DFT results

With HSE06, we obtain for Al8P5Bi2As (Pm, No. 6) a volume per atom of 23.2 A^3/atom.
With BLYP, we obtain for the (0 1 0) surface plane of Au4Cu5Zn (C2/m, No. 12) (3.9 Å film) a DOS near EF (about ±0.2 eV) of 0.362 states/eV per atom.
Calculations on the (0 1 0) surface plane of Sc3GaN4 (C2/m, No. 12) (4.7 Å film) with r2SCAN yield a CBM depth below vacuum of 2.94 eV.
With HSE06+D3, we obtain for a sheet of CrS2 (R3m) (2 layers) (remark: doubtful) a hole effective mass mh* harmonically averaged over directions of 0.674 m0.
With r2SCAN, we obtain for Ag3MnP2O8 (P-1) a maximum local spin moment of 3.463 μB.
With PBEsol, we obtain for Au4Cu2Zn3 (C2/m, No. 12) a θD^el of 202.3 K.
Calculations on a neutral Se-site vacancy (next to 2 Ti and 1 V) in a sheet of TiV2Se6 (27-atom cell, from the pure elements) with r2SCAN yield an E_form of 1.26 eV.
Calculations on HfTa5W6 (Immm, No. 71) with GAM yield a DOS near EF (about ±0.4 eV) of 0.902 states/eV per atom.
Calculations on the (010) surface of RbGeF2Cl (P21/m) (15.0 Å film) with PET-MAD-S 1.6 (machine-learned potential) yield a surface energy of 0.17 J/m^2.
Calculations on a Mg-on-Mo substitution in Cr3Si-type Mo3Sn (1 in 24) with PET-OMat-S (machine-learned potential) yield a ΔE_sub of 0.97 eV.
With PBEsol, we obtain for a Pb-on-Tl substitution in Tl2ReCl6 (Fm-3m, No. 225) (1 in 8) (remark: not the ground state; doubtful: the cell's symmetry or starting geometry may have kept it from a lower structure) a ΔE_sub of 0.61 eV.
With HSE06, we obtain for TeO3 (R-3c) a calculated largest Eg near the Fermi energy of 2.915 eV and a calculated HOMO-LUMO gap of 2.915 eV. When it is measured, the band gap is 3.25 eV (VF3-type rhombohedral (phase I, beta-TeO3), powder).
Calculations on CsAsS3 (Immm, No. 71) with HSE06 yield an isotropic shear modulus μ (Hill approximation) of 3.04 GPa, a Young's modulus E in the Hill approximation of 7.97 GPa, a Poisson's ratio (Voigt–Reuss–Hill average) of 0.309, a longitudinal acoustic velocity (polycrystalline average) of 1.934 km s⁻¹, an isotropic aggregate VS of 1.017 km s⁻¹ and a θD^el of 104.2 K.
Calculations on Ca3CoRhO6 (R-3c) with r²SCAN+rVV10 (remark: doubtful: the run may have ended in a false, metastable or unconverged electronic or spin state) yield a DOS near EF (about ±0.4 eV) of 0.401 states/eV per atom and a spin polarization near the Fermi level of -80.00 %.
Calculations on the (0 1 0) surface plane of Y3Ni2Si2 (Immm, No. 71) (10.1 Å film) with HSE06 yield a DOS near EF (about ±0.2 eV) of 0.637 states/eV per atom.
With r2SCAN, we obtain for the (1 0 0) surface plane of tetragonal zircon BiVO4 (I4_1/amd, No. 141) (3.7 Å film) a calculated min. direct gap of 3.680 eV.
With PBEsol, we obtain for the (11-20) surface plane of Zr2GaC (R3m, No. 160) (9.9 Å film) a DOS near EF (about ±0.2 eV) of 0.570 states/eV per atom.
Calculations on the (0 0 1) surface plane of RuSbAs (P2_1/c, No. 14) (11.4 Å film) with HISS+SOC yield an electron work function of 4.91 eV.
Calculations on a neutral Hf-on-Se antisite (site 3 of 5) in Hf4TaSe10 (P-3m1) (45-atom cell) with r²SCAN+D3(BJ) yield a DOS near EF (about ±0.4 eV) of 0.377 states/eV per atom.
With HSE12s+SOC, we obtain for a Pb-on-Al substitution in Rh3Ga2Al2 (R-3m, No. 166) (1 in 8) a DOS near EF (about ±0.4 eV) of 0.342 states/eV per atom.
With r²SCAN+rVV10, we obtain for a free-standing 2D crystal of Ge4SSe3 (P2_1/m, No. 11) (2 layers) a calculated min. direct gap of 1.570 eV.
Calculations on the (1 1 0) surface plane of Zr3TaSi2 (Fmm2, No. 42) (9.0 Å film) with rMS-RPBEl (remark: doubtful: it includes the strain energy of another functional's geometry) yield a surface energy of 2.21 J/m^2.
With OFR2, we obtain for Ni8Zn3Hg3Ge2 (Amm2) (remark: doubtful: it includes the strain energy of another functional's geometry) a ΔHf of 0.01 eV atom⁻¹.
With HSEsol, we obtain for the (11-20) surface plane of Ga5N2PAs2 (R3m, No. 160) (7.3 Å film) a calculated min. direct gap of 1.634 eV.